First-principles data

With PBEsol, we obtain for Zn4Cd2TeSSe4 (P1) (remark: doubtful) a low-frequency dielectric constant of 11.0. Calculations on ordered Be2Zn0.5Cd0.5Se3 (P1) with PBEsol yield a low-frequency dielectric constant of 9.1. With PBEsol, we obtain for TiAg2K2S4 (C222) a low-frequency dielectric constant of 11.8. Calculations on Tl6AsPO8 (P3) with r²SCAN yield a low-frequency dielectric constant of 12.5. With PBEsol, we obtain for quartz-type GeO2 (biaxially strained by +3% in the (0001) plane) a low-frequency dielectric constant of 6.3. Experimentally, unstrained GeO2 (P42/mnm) has a static permittivity of 14.5 (single crystal, in the basal plane, infrared reflectance). Calculations on AlCuSeS (Pm) with r²SCAN yield a low-frequency dielectric constant of 5.7. Calculations on ordered Cd0.6Mg0.4Se (R3m) with PBEsol (remark: doubtful) yield a low-frequency dielectric constant of 9.4. Calculations on ordered K0.5Rb0.5ClF (Cmcm) with PBEsol yield a low-frequency dielectric constant of 8.6. Calculations on Sr3AsBr3 (Pm-3m) with SG4 yield a low-frequency dielectric constant of 10.7. With r2SCAN+D3(BJ)-ATM, we obtain for ordered SrZr0.5Ti0.5O3 (C2/m) (biaxially strained by -1.6% in the (001) plane) a low-frequency dielectric constant of 53.4. Calculations on CdZn2BeS4 (P-42m) with PBEsol yield a low-frequency dielectric constant of 9.0. With r²SCAN, we obtain for Na2KPOS3 (Cm) (pressurized to 1 GPa) a low-frequency dielectric constant of 6.8. Calculations on BeZnSe2 (P-4m2) with r2SCAN+D4 yield a low-frequency dielectric constant of 8.5. Calculations on monoclinic TaBiBa2O6 (biaxially strained by +1% in the (100) plane) with PBEsol yield a low-frequency dielectric constant of 123.3. Calculations on CdCN2 (R-3m) (under +2.4% shear between [11-20] and [1-100]) with r2SCAN+D3(BJ) yield a low-frequency dielectric constant of 10.7. With PBEsol, we obtain for ZrSnSi2O7 (C2) a low-frequency dielectric constant of 28.5. Calculations on 27R-SiC with PBEsol yield a low-frequency dielectric constant of 10.6. In experiments on SiC (4H, P63mc), the static permittivity is 10.1 (298 K). Calculations on In3Na3Se2S4 (C2/m) with r²SCAN yield a low-frequency dielectric constant of 14.0. Calculations on MgCa3O4 (Cmmm) (-0.8% uniaxial strain parallel to [001]) with PBEsol yield a low-frequency dielectric constant of 18.2. Measurements on MgCa3O4 (alloy, Fm-3m) find a static permittivity of 10 (film, 15 nm, capacitance-voltage). Calculations on PbLaSbO6 (P312) ((11-20)-plane biaxial strain: +2%, cell clamped out of plane) with r²SCAN yield a low-frequency dielectric constant of 17.0. Calculations on BiLiOSe (P4/nmm) with PBEsol yield a low-frequency dielectric constant of 61.6. With r²SCAN, we obtain for SnSrNa2Br6 (R3) (lattice parameters set to Na2CaSnBr6 values) a low-frequency dielectric constant of 9.4. With r²SCAN, we obtain for Tl2CaBr4 (C2/m) (remark: doubtful: the cells may differ in a second way, such as a distortion that only some of them made, so their differences needn't come from the stated change) a low-frequency dielectric constant of 12.6. Calculations on GaCuLi2F6 (C2/m) with PBEsol yield a low-frequency dielectric constant of 14.7. With r²SCAN, we obtain for Na2TaBiO6 (R3) (at 4 GPa) a low-frequency dielectric constant of 45.3. Calculations on TaLa2NaS3O3 (Pc) with PBEsol yield a low-frequency dielectric constant of 22.2. With PBEsol, we obtain for Zn6S5O (Pm) (remark: doubtful) a low-frequency dielectric constant of 10.6. With PBEsol, we obtain for In2ScLuN4 (P2/m) a low-frequency dielectric constant of 44.1. Calculations on Au3Al2RhS6 (C2/m) with r²SCAN yield a low-frequency dielectric constant of 10.6. With PBEsol+D3(BJ), we obtain for YSF (P63mc) a low-frequency dielectric constant of 11.4. Calculations on PNSe (I212121) with LDA yield a low-frequency dielectric constant of 10.2. Calculations on Li5InO4 (C2/m) with PBEsol yield a low-frequency dielectric constant of 8.2.